Simulation summary

When FePd4Ni4 in I4/mmm (-3% biaxial strain in the (110) plane) is calculated with PBEsol, the mean atomic volume is 12 Å3/atom. When Fr2AsOF5 in I4mm, #107 (under 6 GPa pressure) is calculated with PBEsol, the mean atomic volume is 18 Å3/atom. When Hf4InSn in Cmmm, #65 is calculated with PBEsol, the mean atomic volume is 21 Å3/atom. When CaTl2Bi2 in I4/mmm is calculated with PET-MAD-S 1.6 (machine-learned potential), the mean atomic volume is 34 Å3/atom. We ran PBEsol on V5Ga2C3 in R-3m and found that its mean atomic volume is 11 Å3/atom. When YPb2TaO6 in I4/m, #87 (under 6 GPa pressure) is calculated with PET-OMAD-S (machine-learned potential), the mean atomic volume is 14 Å3/atom. When Sr2SiS4 in Ama2, #40 is calculated with r2SCAN, the mean atomic volume is 25 Å3/atom. When ZrMo2S8 in P-3m1, #164 is calculated with rev-vdW-DF2, the mean atomic volume is 25 Å3/atom. We ran HSE06 on Sc3InGa2Al4As10 in C2, #5 and found that its mean atomic volume is 25 Å3/atom. We ran PBEsol on Cs2Ag2HfSe4 in C222 and found that its mean atomic volume is 30 Å3/atom. We ran r2SCAN on RuCuAl4 in C2/m, #12 (uniaxial [100] strain of +1.5%) and found that its mean atomic volume is 14 Å3/atom. When orthorhombic CaVO3 is calculated with r²SCAN+rVV10, the mean atomic volume is 10 Å3/atom. When W in Fd-3m, #227 is calculated with GFN1-xTB (tight binding), the mean atomic volume is 18 Å3/atom. In the lab, W (Im-3m) shows a volume of 15.85 Å³/atom (diffraction). We ran PET-OMat-S (machine-learned potential) on Zr3Pd2Ni2Bi2P2 in Pm, #6 and found that its mean atomic volume is 19 Å3/atom. When PtNi in Pmmn, #59 is calculated with PBEsol, the mean atomic volume is 13 Å3/atom. We ran rMS-RPBEl on ScRuIn5 in P4/mmm and found that its mean atomic volume is 22 Å3/atom.